- Hf4TiW (space group Amm2, No. 38): r²SCAN-L volume 20.4 Å³ per atom
- Mg3Au2Ag2 (space group R-3m): r²SCAN volume 17.7 Å³ per atom
- C40 TaGe2: HSE06 volume 16.0 Å³ per atom; vs lab value: volume 15.79 Å³/atom (diffraction)
- In5Cl3I2 (space group C2/m, No. 12): PET-OMat-S (machine-learned potential) volume 38.0 Å³ per atom
- Mg2ZnHgTe4 (space group Pm, No. 6): AM05 volume 32.4 Å³ per atom
- Zr4Ti2Ge3 (space group Amm2, No. 38): PBEsol volume 18.7 Å³ per atom
- Cs2Cu6S2TeSe (space group Cm): PBEsol volume 28.6 Å³ per atom
- Ti3Au3Zn3AlGa2 (space group P-1): r²SCAN+D3(BJ)-ATM volume 15.5 Å³ per atom
- HgS (space group C2, No. 5): LDA volume 20.9 Å³ per atom; vs lab value: HgS (F-43m): volume 25.05 Å³/atom (diffraction)
- MgCo2O3 (space group Immm): PBEsol (remark: not the ground state) volume 9.2 Å³ per atom
- Sc4Au3In (space group R-3m): PBEsol volume 19.6 Å³ per atom
- ScNiSi (space group Imma, No. 74): HSE06 volume 14.0 Å³ per atom; vs lab value: ScNiSi (Pnma): volume 14.81 Å³/atom (diffraction)
- ZnOsF6 (space group P3): SOGGA volume 13.1 Å³ per atom
- Ca6SeTe5 (space group C2/m): PET-MAD-S 1.6+D3(BJ) (machine-learned potential) volume 30.8 Å³ per atom
- CsYbI3 (space group Pnma, No. 62): r²SCAN volume 45.8 Å³ per atom
- SrCaIrGaO6 (space group Cm): PBEsol volume 11.6 Å³ per atom